First-principles data

- rhombohedral WTaC2 (R-3m): DFT-LDA mean density of states in a window of roughly ±0.2 eV centred on E_F 0.369 states/eV per atom, mean Fermi speed 7.595 10⁵ m/s
- MnP-type NiSi (Pnma), at a pressure of 4 GPa: GGA-PBE mean density of states in a window of roughly ±0.2 eV centred on E_F 0.234 states/eV per atom
- cubic Bi3Y4Sb (Pm-3m), sheared by +4.5% between the [110] and [001] axes: optB88-vdW (remark: without LO-TO splitting) highest Γ-point phonon frequency 154 cm^-1
- monoclinic TiSSe (C2/m), at the lattice parameters of HfSSe: PBE+D3(BJ) incompressibility 12 GPa
- rhombohedral Al5ScN6 (R3): GGA-PBEsol D_calc 3.324 g/cm3, average nearest-neighbour interatomic distance 1.906 Å, lattice constant a 5.537 Å, unit cell dimension c 14.90 Å, mean Sc-site bond distance (CN = 4) 2.068 Å
- rutile MgF2 (P42/mnm), -3.6% biaxial strain parallel to (001), zero out-of-plane strain: GGA-PBEsol average nearest-neighbour interatomic distance 1.914 Å, minimum first-shell coordination distance d_min of Mg 1.914 Å, d_max from Mg to its first coordination shell 1.967 Å
- B8 FeO, ε = +4.5% along [11-20], all other strain components zero: GGA-PBE mean density of states in a window of roughly ±0.2 eV centred on E_F 0.853 states/eV per atom, mean Fermi speed 1.851 10⁵ m/s, maximum site-projected spin moment 3.231 Bohr magnetons, strain energy 12.29 meV atom⁻¹, σ_uniaxial (tensile > 0) 8.767 GPa [experimental value: FeO (Fm-3m): ordered moment 4.03 μB (for Fe, for the composition Fe₀.₉₉O, at 8 K, by neutron diffraction, on a powder)]
- GaAs: GGA-PBE average volume per atom 24 Å3/atom [experimental value: volume 22.59 Å³/atom (diffraction)]
- orthorhombic VWHf2O8 (Cmmm), +2% (100) biaxial strain: GGA-PBEsol magnetization M 0.2 μB/atom
- Hf3ZrSe8 (Immm): GGA-PBE D_calc 6.576 g/cm3, average nearest-neighbour interatomic distance 2.632 Å, lattice constant a 7.659 Å, unit cell dimension b 9.106 Å, unit cell dimension c 9.112 Å, mean Se-site bond distance (CN = 3) 2.672 Å
- trigonal Ge3S2Se (P-3m1): GGA-PBEsol formation enthalpy -0.3 eV/atom
- Cu: GGA-PBEsol (remark: doubtful) incompressibility 181 GPa [experimental value: bulk modulus 140 GPa (293 K, soft)]
- monoclinic ordered Cd0.25Zn0.75S (Pm): GGA-PBEsol minimum first-shell coordination distance d_min of Zn 2.294 Å, d_max from Zn to its first coordination shell 2.355 Å
- SnSi4C5 (I-4m2): PET-MAD-S 1.6 (machine-learned potential) (remark: without LO-TO splitting) highest Γ-point phonon frequency 871 cm^-1
- hexagonal ZnCuO2 (P-6m2): revPBE theoretical band-gap energy 0.0 eV
- orthorhombic Ti2La2O7 (Cmc21), sheared by +4.5% between the [001] and [100] axes: SevenNet-0 (machine-learned potential) strain energy 7.356 meV atom⁻¹, stress in shear 3.998 GPa
- Li2TaNbO6 (R3): RPBE theoretical band-gap energy 4.1 eV
- tetragonal Ni3PtMn3Fe (P-4m2): GGA-PBEsol mean density of states in a window of roughly ±0.2 eV centred on E_F 1.022 states/eV per atom, electron spin polarization in an energy window around E_F 17.18 %, maximum site-projected spin moment 3.120 Bohr magnetons
- trigonal HfSiC2 (P3m1), P3m1 atomic arrangement with 25% mixed pairs: HSE06@PBE theoretical band-gap energy 1.9 eV
- trigonal TiCuPSb (P3m1), at a pressure of 2 GPa: GGA-PBE mean density of states in a window of roughly ±0.2 eV centred on E_F 0.398 states/eV per atom, mean Fermi speed 5.557 10⁵ m/s
- trigonal Ca3P2As4I4 (P3m1): AM05 theoretical band-gap energy 0.0 eV
- TiMoCN (P3m1), -3.6% biaxial strain in the (10-10) plane: GGA-PBEsol strain energy 62.17 meV atom⁻¹, average of the two in-plane principal stresses (tension taken as positive) -28.59 GPa
- cubic Cd3Y (Fm-3m): optB88-vdW average volume per atom 23 Å3/atom [experimental value: volume 25.45 Å³/atom (diffraction)]
- GaAlB2As4 (Pmm2): SevenNet-l3i5 (machine-learned potential) (remark: doubtful: it relaxed to a cell whose proportions differ from the given one's by over 8%) formation enthalpy 0.3 eV/atom
- trigonal SiC (P3m1): GGA-PBEsol lattice constant a 2.969 Å, unit cell dimension c 16.64 Å, D_calc 3.144 g/cm3, average nearest-neighbour interatomic distance 1.845 Å, min. NN distance for Si 1.838 Å [experimental value: SiC (α (6H), P63mc): density 3.2 g/cm³]
- monoclinic PtZrSe4 (P2/c), -0.5% (100) biaxial strain: PBE+D3(BJ) average volume per atom 22 Å3/atom
- VO2(R): SevenNet-0 (machine-learned potential) (remark: doubtful: it relaxed to a cell whose proportions differ from the given one's by over 8%) average volume per atom 10 Å3/atom [experimental value: volume 9.77 Å³/atom (diffraction)]
- WMoS2Se2 (Pm), -1.5% biaxial strain in the (001) plane, other dimensions held: PBE+D3(BJ) theoretical band-gap energy 0.7 eV [experimental value: WMoS2Se2 (alloy, P63/mmc): optical gap 1.74 eV (nanostructure, UV-Vis absorbance)]
- Se (P3221): vdW-DF-C09 theoretical band-gap energy 1.1 eV [experimental value: Se (hexagonal, P3121): band gap 1.74 eV (300 K, direct)]
- orthorhombic FeNi3 (Pmmn): GGA-PBE magnetization M 1.2 μB/atom [experimental value: FeNi3 (Cu3Au type, Pm-3m): saturation moment per atom 1.2 μB (0 K, ordered state)]
- monoclinic ordered Hf1.5Ti1.5N2O3 (Cm), -1.2% (001) biaxial strain: GGA-PBEsol electron effective mass 0.90 m₀
- monoclinic Hf2WNbO8 (Cm): GGA-PBE (remark: doubtful: it includes the strain energy of another functional's geometry) formation enthalpy -2.8 eV/atom